Simulation summary

ZrGeSi₄N₈ (R3m), +1% biaxial strain in the (11-20) plane by SevenNet-l3i5+D3(BJ) (machine-learned potential) => volume 9.6 Å^3/atom
ordered Hg₀.₅Zn₀.₅S₀.₅Te₀.₅ (R3m), at 4 GPa by PBE => volume 26.1 Å^3/atom
low quartz (SiO₂) by PBE => volume 13.4 Å^3/atom; vs experiment: volume 12.62 Å³/atom (diffraction)
tetragonal PbTiO₃, +1.2% biaxial strain in the (100) plane by PBEsol => volume 12.8 Å^3/atom; vs experiment: unstrained PbTiO3 (P4mm): volume 12.63 Å³/atom (diffraction)
Ga3AlN3P (P3m1), +1.5% biaxial strain in the (0001) plane by PBE => volume 14.0 Å^3/atom
Na₂PtO₂ (Immm), -2.4% biaxial strain in the (001) plane by LDA => volume 12.6 Å^3/atom; vs experiment: unstrained Na2PtO2 (Immm): volume 13.71 Å³/atom (diffraction)
ordered NiSi₀.₇₅Ge₀.₂₅ (Pm), -3.6% biaxial strain in the (010) plane by PBEsol => volume 11.8 Å^3/atom
Cu₂S (F4̄3m) by PBEsol => volume 14.0 Å^3/atom; vs experiment: Cu2S (P43212): volume 15.02 Å³/atom (diffraction)
ordered SrHf₀.₅Zr₀.₅O₃ (P4/mmm) by PBEsol => volume 13.9 Å^3/atom
ordered Hf₀.₅Zr₀.₅O₂ (Pc), at 4.5 GPa by PET-OMAD-S (machine-learned potential) => volume 11.1 Å^3/atom
ordered HfSi₀.₅Ge₀.₅ (C2/m) by PBEsol => volume 17.7 Å^3/atom
HfPtSi (Pnma) by PET-OMAD-S (machine-learned potential) => volume 15.8 Å^3/atom; vs experiment: volume 15.91 Å³/atom (diffraction)
ordered Si₀.₅Sn₀.₅ (F4̄3m) by PBE => volume 28.3 Å^3/atom
ordered Sn₁.₂₅Ge₀.₇₅C (P3m1) by MACE-MPA-0 (machine-learned potential) => volume 19.4 Å^3/atom
alpha-Li₂O, -2% biaxial strain in the (111) plane by PBE => volume 8.3 Å^3/atom; vs experiment: unstrained Li2O (Fm-3m): volume 8.18 Å³/atom (diffraction)
NbNi₉Al₂ (P4/mmm) by PBEsol => volume 11.2 Å^3/atom
BaPb2Sn3O9 (P4/mmm), +4.5% uniaxial strain along [110] by PBEsol => volume 14.0 Å^3/atom
zinc-blende GeC (F-43m) by r2SCAN+rVV10 => volume 11.9 Å^3/atom
SrLaFe2O5 (Pmc21) by PBE+U => volume 14.0 Å^3/atom
ordered Ga₀.₅Al₁.₅O₃ (R3̄), R-3 order with 50% unlike pairs by PBE => volume 9.1 Å^3/atom
ZrSi₂O₆ (C222) by PET-MAD-S 1.6 (machine-learned potential) => volume 17.0 Å^3/atom
CdZn3O4 (P3m1) by PBEsol => volume 12.8 Å^3/atom
Zn₆S₅Se (P3m1) by PET-MAD-S 1.6 (machine-learned potential) => volume 20.1 Å^3/atom
ordered Na₀.₅Li₀.₅Ta₀.₅Nb₀.₅O₃ (R3) by PET-OMAD-S+D3(BJ) (machine-learned potential) => volume 11.1 Å^3/atom
Cd₃PAs (Cmme) by PET-MAD-S 1.6 (machine-learned potential) => volume 24.8 Å^3/atom
ordered CsI₀.₇₅Br₀.₂₅ (Im3̄m) by PBE => volume 49.0 Å^3/atom
BiPCr2O6 (R3) by PET-OMat-S (machine-learned potential) (remark: not the ground state) => volume 12.8 Å^3/atom
ZrPtS4 (P2/m) by PET-OMAD-S+D3(BJ) (machine-learned potential) => volume 18.3 Å^3/atom
cubic BaZrO₃ (Pm3̄m), +0.5% uniaxial strain along [111] by rigid-ion Morse (force field) => volume 14.8 Å^3/atom; vs experiment: unstrained BaZrO3 (Pm-3m): volume 14.73 Å³/atom (diffraction)
Tl2CdGeTe4 (I-42m), -2% uniaxial strain along [001] by PBEsol => volume 29.9 Å^3/atom; vs experiment: unstrained Tl2CdGeTe4 (I-42m): volume 31.08 Å³/atom (175 K, diffraction)
CuFeI₄ (Cm), -3% biaxial strain in the (001) plane by LDA => volume 26.5 Å^3/atom
ordered PbS₀.₅Se₀.₅ (P4/mmm) by PET-MAD-S 1.6 (machine-learned potential) => volume 28.2 Å^3/atom